With PBE+D2, we obtain for a film with its surfaces parallel to the (10-10) planes of elemental ruthenium (about 9 Å thick) a work function Φ of 4.76 eV.

With PBE, we obtain for the (110) face of tetragonal Zn2NiMn (#123) (7.4 Å film) a work function Φ of 4.40 eV.

Calculations on a (010) film of PdNiGeSi (about 12 Å thick (on the ordered crystal's own axes)) with PBE yield a work function Φ of 4.72 eV.

With PBEsol, we obtain for the (010) face of monoclinic Nb2AsP (#7) (19.1 Å film) a work function Φ of 4.08 eV.

Calculations on the (001) surface of ZrRuP (Pnma) (7.3 Å film) with r²SCAN+rVV10 yield a work function Φ of 3.51 eV.

Calculations on the (10-10) face of hexagonal InSc2 (#194) (4.3 Å film) with LDA yield a work function Φ of 3.72 eV.

With WC, we obtain for the (0001) face of hexagonal TlMo3Se3 (#176) (6.7 Å film) a work function Φ of 4.31 eV.

In experiments on CoSi (P213), the work function is 4.87 eV (polycrystal). With PBEsol, we obtain for the (001) face of B20 cobalt monosilicide (6.6 Å film) a work function Φ of 4.59 eV.

Calculations on a neutral missing sulfur atom (site 1 of 3) in a sheet of Hf2S3Se (36-atom cell) with LDA yield a work function Φ of 5.07 eV.

With RPBE, we obtain for the (110) face of zinc-blende iron mononitride (8.9 Å film) (remark: doubtful) a work function Φ of 4.81 eV.

With PBEsol, we obtain for the (110) surface of Ti2RuCu (P4/mmm) (4.3 Å film) a work function Φ of 4.27 eV.

Calculations on a (110) film of WSi2 (about 11 Å thick, with Mo for the outermost W) with PBE yield a work function Φ of 4.34 eV.

When the (111) surface of Fe (Im-3m) is measured, the work function is 4.81 eV ((111) face). With WC, we obtain for the (111) face of cubic elemental iron (#229) (12.7 Å film) a work function Φ of 4.29 eV.

With PBE, we obtain for the (110) surface of TiNbRu2 (P4/mmm) (8.7 Å film) a work function Φ of 4.44 eV.

Calculations on the (100) surface of LuNi2B2C (I4/mmm) (6.9 Å film) with PBEsol yield a work function Φ of 4.35 eV.

With PBE, we obtain for the (100) face of tetragonal tantalum monoarsenide (#109) (5.2 Å film) a work function Φ of 4.65 eV.